Calculated properties

| Crystal | Space group | observed | Functional | Calculated band gap [eV] |
|---|---|---|---|---|
| Gd3O4F | I-4m2 | - | DFT-r2SCAN | 1.73 |
| TcNi3Ge4 | Pm | - | DFT-r2SCAN | 0.00 |
| Li2PbZnO4 | P2/m | - | DFT-HSE06 | 2.62 |
| Li2PbF6 (lithium hexafluoroplumbate) | P-31m | - | DFT-HSE06 | 5.37 |
| chalcopyrite silver indium telluride | - | band gap 0.96 eV (chalcopyrite) | DFT-HSE06 | 0.99 |
| Ba2PdF6 | Cmce | - | DFT-HSE06 | 4.12 |
| Ca2Zr5N8 | C2/m | - | DFT-HSE06 | 0.25 |
| LiGeBO4 | I-4 | - | r²SCAN+rVV10 | 5.49 |
| HgIn2S4 | Pmm2 | HgIn2S4 (spinel, Fd-3m): band gap 2.0 eV | DFT-HSE06 | 1.39 |
| zircon-type hafnium silicate | - | HfSiO4 (amorphous): band gap 6.0 eV | DFT-HSE06 | 7.28 |
| La3Zr2N6 | I4/mmm | - | DFT-r2SCAN | 0.00 |
| LuCuOSe | P4/nmm | - | DFT-HSE06 | 2.30 |
| Y2CoGe2 | C2/m | - | DFT-r2SCAN | 0.00 |
| Li2PbCl6 | R-3 | - | r²SCAN+rVV10 | 2.13 |
| Ca6TeO6(O2)3 | R-3 | - | DFT-HSE06 | 4.06 |
| C11H6O10 | P2_1/c | - | DD-r²SCANH | 6.01 |
| ScZr2Si4Te2 | I4/mmm | - | DFT-r2SCAN | 0.00 |
| Pb2MgTeO6 | R-3 | - | DFT-HSE06 | 4.02 |
| PbMgF6 | R-3 | - | DFT-HSE06 | 5.44 |
| LaNiBi | P4/nmm | - | DFT-HSE06 | 0.00 |
| Ruddlesden-Popper strontium orthotitanate | I4/mmm | band gap 3.52 eV (powder, 295 K, diffuse reflectance) | DFT-HSE06 | 3.52 |
| Hg3(BO3)2 | R-3c | - | DFT-HSE06 | 4.07 |
| NbRh | Pmma | band gap 0 eV (B19, a metal, no gap) | DFT-PBE | 0.00 |
| Ca2TeI2 | R-3m | - | DD-RSH-CAM with spin-orbit coupling | 3.99 |
| TlBiF8 | P-1 | - | r²SCAN+rVV10 | 2.34 |
| Sc6F11 | R-3m | - | r²SCAN+rVV10 | 0.00 |
| BaAg2SnS4 | I222 | band gap 1.88 eV (orthorhombic, single crystal) | r²SCAN+rVV10 | 0.72 |
| CoTe (cobalt(II) telluride) | P6_3/mmc | - | DFT-r2SCAN | 0.00 |
| W2AlB4 | Immm | - | DFT-r2SCAN | 0.00 |
| CsCdSbSe3 | P21/c | - | r²SCAN+rVV10 | 1.92 |
| cubic barium stannate | Pm-3m | band gap 3.1 eV (perovskite) | DFT-HSE06 | 2.64 |
| ε-Ag3Sn | - | band gap 0 eV (a metal, no gap) | DFT-r2SCAN | 0.00 |